First-principles data

TaMo3C4 (space group Pm-3m), on the lattice of TaTi3C4; PBEsol; bulk modulus B$_{0}$: 387 GPa
TiNb$_{4}$C$_{2}$N$_{3}$ (space group R-3m, #166); PBEsol (remark: doubtful); N(E) within ~0.2 eV of E$_{F}$: 0.398 states/eV per atom
NaGdTe$_{2}$ (space group Fd-3m, #227); PBE+U; magnetic moment per atom: 1.8 μB/atom
ilmenite-type cobalt titanate, +3% biaxial strain parallel to (10-10), zero out-of-plane strain; PBE; mean nearest-neighbor separation: 1.931 Å; smallest first-neighbour distance of titanium: 1.885 Å; longest Ti–neighbour distance in the first coordination sphere: 2.177 Å
SrZrN$_{2}$ (space group P4/nmm, #129), at a pressure of 20 GPa; PBEsol; directional harmonic mean hole mass ⟨1/m$_{h}$*⟩⁻¹: 0.424 m_0
CaCH$_{2}$O$_{3}$Cl (space group C2/m, #12), (001) in-plane biaxial strain of +2%; HSE06@PBE; computed minimum direct band gap: 5.442 eV
LuTbFe$_{4}$ (space group F-43m, #216); PBEsol; unit-cell edge length a: 7.038 Å; crystal density: 10.62 g/cm^3; mean nearest-neighbor separation: 2.631 Å
RuPt (space group R-3m, #166), (0001) in-plane biaxial strain of +1%; AM05; N(E) within ~0.2 eV of E$_{F}$: 1.352 states/eV per atom; Fermi velocity averaged over the Fermi surface: 4.554 10⁵ m/s; energy relative to the unstrained structure: 5.413 meV atom⁻¹; half-trace of the in-plane stress tensor (compression negative): 6.300 GPa
SnSi$_{3}$Ge$_{4}$ (space group P-4m2, #115), uniaxial strain ε = -1.6% along [001]; r2SCAN (remark: without LO-TO splitting); highest phonon wavenumber at q = 0 (without LO–TO splitting): 399 cm^-1
Fe$_{3}$Co$_{5}$ (space group Pmm2, #25), uniaxial strain ε = -1.5% along [001]; MACE-MPA-0 (machine-learned potential); volume: 11 Å³/atom
Sc$_{2}$Y$_{3}$B$_{3}$N$_{8}$ (space group Pm, #6); PBEsol; volume: 13 Å³/atom
CaBaSn$_{2}$O$_{6}$ (space group P4/mmm, #123); SevenNet-l3i5+D3(BJ) (machine-learned potential); VRH shear modulus G: 84.78 GPa; Young's modulus (Voigt–Reuss–Hill average): 213.7 GPa; elastic modulus C$_{11}$: 284.2 GPa; elastic modulus C$_{12}$: 86.96 GPa; elastic modulus C$_{13}$: 76.49 GPa; elastic modulus C$_{33}$: 287.6 GPa
TiRu$_{3}$Al$_{6}$ (space group Amm2, #38), (010) in-plane biaxial strain of -1%; r2SCAN; longest Ti–neighbour distance in the first coordination sphere: 3.077 Å; ε$_{zz}$ (z normal to the (010) plane): 0.632 %
SnSi2Ge3 (space group I-4m2), -1.5% biaxial strain in the (001) plane; PET-OMAD-S (machine-learned potential); energy relative to the unstrained structure: 3.255 meV atom⁻¹; half-trace of the in-plane stress tensor (compression negative): -1.519 GPa
InGaAl4N6 (space group P3m1); PBEsol; directional harmonic mean hole mass ⟨1/m$_{h}$*⟩⁻¹: 0.760 m_0
SrRu2As2 (space group I4/mmm); SevenNet-0 (machine-learned potential) (remark: without LO-TO splitting); highest phonon wavenumber at q = 0 (without LO–TO splitting): 217 cm^-1
B1 aluminum nitride, +2% [111] uniaxial strain, lateral dimensions fixed; PBEsol+D3; computed band gap E$_{g}$: 4.2 eV; vs experimental value: unstrained AlN (2H, P63mc): band gap 6.2 eV (300 K)
rock-salt ZrS (space group Fm-3m); PBE (remark: without LO-TO splitting); highest phonon wavenumber at q = 0 (without LO–TO splitting): 237 cm^-1
Zn$_{3}$InScO$_{6}$ (space group R3m, #160); SevenNet-0 (machine-learned potential); volume: 13 Å³/atom
NiAg$_{2}$Al$_{3}$ (space group P4/mmm, #123), (001) in-plane biaxial strain of -1.5%; PET-OMat-S (machine-learned potential); volume: 15 Å³/atom
MgAl2O4 (space group R3m); HSE06@PBE; computed band gap E$_{g}$: 6.4 eV
ZrSnS$_{3}$Se (space group P3m1, #156), at a pressure of 1.5 GPa; LDA (VWN); computed minimum direct band gap: 1.171 eV
Ag$_{4}$PbP$_{10}$ (space group R3m, #160); PET-MAD-S 1.6 (machine-learned potential); wavenumber of the lowest-lying optical phonon at the Brillouin zone centre (negative if imaginary): 40.43 cm^-1
rock-salt lead selenide; PBEsol; volume: 28 Å³/atom; vs experimental value: volume 28.67 Å³/atom (298 K, diffraction)
CaHf2O5 (space group Cmcm), +1.5% biaxial strain in the (001) plane, other dimensions held; r2SCAN; energy relative to the unstrained structure: 7.185 meV atom⁻¹; half-trace of the in-plane stress tensor (compression negative): 5.542 GPa
Sc6HgAlC2 (space group P4/mmm), -2.25% biaxial strain in the (001) plane; SCAN; N(E) within ~0.2 eV of E$_{F}$: 0.506 states/eV per atom
NaLiC$_{2}$ (space group C2/c, #15), (001) in-plane biaxial strain of +1.5%; mBJ; computed band gap E$_{g}$: 5.0 eV
HfZr$_{3}$O$_{8}$ (space group R-3m, #166); MACE-MPA-0 (machine-learned potential); volume: 11 Å³/atom
MnPt$_{3}$O$_{8}$ (space group C2/m, #12); PBE; largest on-site spin moment: 2.691 μ_B
BiIn (space group P4/mmm, #123); PBEsol; crystal density: 9.392 g/cm^3; mean nearest-neighbor separation: 3.400 Å; unit-cell edge length a: 3.400 Å; unit-cell edge length c: 4.954 Å; average distance from the Bi site to its 12 nearest neighbors: 3.434 Å
K$_{2}$PbClF$_{6}$ (space group Fm-3m, #225); LDA; N(E) within ~0.2 eV of E$_{F}$: 0.827 states/eV per atom
V$_{6}$BC$_{3}$ (space group Amm2, #38); PET-OMat-S (machine-learned potential); volume: 9 Å³/atom